First-principles data

hexagonal Mn2V3O8 (space group P6_3mc) by a learned potential, on a structure that the potential relaxed and DFT didn't -> equilibrium volume V0 from ML force field relaxation only (no DFT relaxation) 10.89 Å^3/atom, MLIP formation energy (MLIP-relaxed structure, no DFT relaxation) -2.360 eV/atom, machine-learned force field energy above the hull of competing phases (MLFF-optimised geometry, not optimised by DFT) 50 meV per atom
tetragonal Sr4IrO7 (space group P-42_1m) by a learned potential, on a structure that the potential relaxed and DFT didn't -> equilibrium volume V0 from ML force field relaxation only (no DFT relaxation) 17.72 Å^3/atom, MLIP formation energy (MLIP-relaxed structure, no DFT relaxation) -1.939 eV/atom, machine-learned force field energy above the hull of competing phases (MLFF-optimised geometry, not optimised by DFT) 493 meV per atom
monoclinic PtCrO4 (space group P2_1/c) by a learned potential, on a structure that the potential relaxed and DFT didn't -> equilibrium volume V0 from ML force field relaxation only (no DFT relaxation) 10.74 Å^3/atom, MLIP formation energy (MLIP-relaxed structure, no DFT relaxation) -1.240 eV/atom, machine-learned force field energy above the hull of competing phases (MLFF-optimised geometry, not optimised by DFT) 63 meV per atom
cubic Sc6Co7Ni16 (space group Fm-3m) by a learned potential, on a structure that the potential relaxed and DFT didn't -> equilibrium volume V0 from ML force field relaxation only (no DFT relaxation) 12.81 Å^3/atom, MLIP formation energy (MLIP-relaxed structure, no DFT relaxation) -0.291 eV/atom, machine-learned force field energy above the hull of competing phases (MLFF-optimised geometry, not optimised by DFT) 52 meV per atom
hexagonal LiNiIn (space group P6_3/mmc) by a learned potential, on a structure that the potential relaxed and DFT didn't -> equilibrium volume V0 from ML force field relaxation only (no DFT relaxation) 15.18 Å^3/atom, MLIP formation energy (MLIP-relaxed structure, no DFT relaxation) -0.213 eV/atom, machine-learned force field energy above the hull of competing phases (MLFF-optimised geometry, not optimised by DFT) 38 meV per atom
Na3Fe4Ge4 (space group I-43m) by a learned potential, on a structure that the potential relaxed and DFT didn't -> equilibrium volume V0 from ML force field relaxation only (no DFT relaxation) 18.31 Å^3/atom, MLIP formation energy (MLIP-relaxed structure, no DFT relaxation) 0.010 eV/atom, machine-learned force field energy above the hull of competing phases (MLFF-optimised geometry, not optimised by DFT) 134 meV per atom
NaFe2AsN (space group Cmcm) by a learned potential, on a structure that the potential relaxed and DFT didn't -> equilibrium volume V0 from ML force field relaxation only (no DFT relaxation) 13.41 Å^3/atom, MLIP formation energy (MLIP-relaxed structure, no DFT relaxation) -0.141 eV/atom, machine-learned force field energy above the hull of competing phases (MLFF-optimised geometry, not optimised by DFT) 71 meV per atom
monoclinic CoWO5H2 (space group C2/m) by a learned potential, on a structure that the potential relaxed and DFT didn't -> equilibrium volume V0 from ML force field relaxation only (no DFT relaxation) 11.01 Å^3/atom, MLIP formation energy (MLIP-relaxed structure, no DFT relaxation) -1.658 eV/atom, machine-learned force field energy above the hull of competing phases (MLFF-optimised geometry, not optimised by DFT) 44 meV per atom
monoclinic Li2O (space group P2_1/m) by a learned potential, on a structure that the potential relaxed and DFT didn't -> equilibrium volume V0 from ML force field relaxation only (no DFT relaxation) 7.89 Å^3/atom, MLIP formation energy (MLIP-relaxed structure, no DFT relaxation) -2.017 eV/atom, machine-learned force field energy above the hull of competing phases (MLFF-optimised geometry, not optimised by DFT) 74 meV per atom; vs measured: Li2O (Fm-3m): volume 8.18 Å³/atom (diffraction), formation enthalpy -599 kJ/mol (298 K)
tetragonal Na5Mn3N4 (space group P-42m) by a learned potential, on a structure that the potential relaxed and DFT didn't -> equilibrium volume V0 from ML force field relaxation only (no DFT relaxation) 13.25 Å^3/atom, MLIP formation energy (MLIP-relaxed structure, no DFT relaxation) -0.031 eV/atom, machine-learned force field energy above the hull of competing phases (MLFF-optimised geometry, not optimised by DFT) 185 meV per atom
tetragonal CsCuCd2Se3 (space group P4_2/mmc) by a learned potential, on a structure that the potential relaxed and DFT didn't -> equilibrium volume V0 from ML force field relaxation only (no DFT relaxation) 27.78 Å^3/atom, MLIP formation energy (MLIP-relaxed structure, no DFT relaxation) -0.772 eV/atom, machine-learned force field energy above the hull of competing phases (MLFF-optimised geometry, not optimised by DFT) 59 meV per atom
rhombohedral Na8SnO6 (space group R-3) by a learned potential, on a structure that the potential relaxed and DFT didn't -> equilibrium volume V0 from ML force field relaxation only (no DFT relaxation) 12.49 Å^3/atom, MLIP formation energy (MLIP-relaxed structure, no DFT relaxation) -1.595 eV/atom, machine-learned force field energy above the hull of competing phases (MLFF-optimised geometry, not optimised by DFT) 62 meV per atom